| Formula | Space group | Case | Functional | Remark | Result | observed |
|---|---|---|---|---|---|---|
| Ba4Se3Te | Pmmm | - | r2SCAN meta-GGA | - | cell volume per atom 38.5 Å³ per atom | - |
| TaNbWMo | - | (110) film, about 9 Å thick | DFT (PBEsol) | - | calculated energy gap 0.00 eV | - |
| AuW(1 1 0) slab | Pm-3m | d_slab = 18.1 Å | optB88-vdW | - | work function Φ 5.04 eV | - |
| Mg3Zn5S8 | P3m1 | P substituting for S (site 5 of 8), 1 in 24 | r²SCAN+D3(BJ) | - | M_tot per cell 1 μ_B; largest local magnetic moment (spin contribution) 0.463 μ_B | - |
| ZnAu8Hf2(0 0 1) slab | Immm | d_slab = 19.0 Å | mBEEF | - | work function Φ 4.39 eV | - |
| ordered Ba0.5Sr0.5AgSbSe3 | Pm | - | PET-OMat-S+D3(BJ) (machine-learned potential) | - | bulk modulus K 40 GPa | - |
| CoFeTi2Sb2(1 1 0) slab | I-42d | d_slab = 4.1 Å | r2SCAN meta-GGA | - | largest local magnetic moment (spin contribution) 1.473 μ_B | - |
| kagome-staircase V2Ni3O8 | - | - | TM | - | largest local magnetic moment (spin contribution) 1.601 μ_B | ordered moment 2.4 μB (single crystal, for Ni, 0.1 K, single-crystal neutron diffraction) |
| YHOSe | P21/m | - | SevenNet-l3i5+D3(BJ) (machine-learned potential) | - | enthalpy of formation -2.01 eV/atom | - |
| FeNbB4 | P6/mmm | Cr on the Fe site, 1 in every 4 substituted | HSE06 hybrid DFT | doubtful: it includes the strain energy of another functional's geometry | ΔE_sub -2.46 eV | - |
| NiMoSi(1 0 0) slab | Pnma | d_slab = 11.9 Å | DFT (PBEsol) | - | work function Φ 4.85 eV | - |
| In3Mg5Sr2 | P-4m2 | neutral Sr self-interstitial, 30-atom cell, chemical potentials of the pure elements | PET-OMat-S (machine-learned potential) | - | ΔEf 0.12 eV | - |